DFT results

At the r2SCAN level, a sheet of ZrSe2 shows an ionization potential (IP) of 6.01 eV.

At the PET-MAD-S 1.6 (machine-learned potential) level, TiSeN2S (space group I-4m2) shows an E_form of -0.03 eV atom⁻¹.

At the MACE-MPA-0+D3(BJ) (machine-learned potential) level, NaLaZr2O6 (space group Amm2) shows an E_form of -3.32 eV atom⁻¹.

According to HSE06, YAlO3 (space group R32) (+2.4% uniaxial strain along [1-100], other dimensions held) has a calculated direct band gap of 5.784 eV.

At the EAM (force field) level, Pt2NiCu9 (space group P4/mmm) (+2.4% [001]/[100] shear strain) shows an E(ε) − E(0) of 1.850 meV atom⁻¹ and a shear stress τ of 2.114 GPa.

According to PBEsol, Mn3Sn (space group I4/mmm) has an average volume per atom of 13.6 Å^3/atom. Experimentally, Mn3Sn (P63/mmc) has a volume of 15.77 Å³/atom (diffraction).

According to HSE06@PBE, a two-dimensional structure of lead(II) oxide (PbO) has a calculated direct band gap of 3.530 eV.

At the PBE level, PtNi2 (space group P21/m) (ferromagnetic) shows a magnetic moment per atom of 0.57 μB per atom.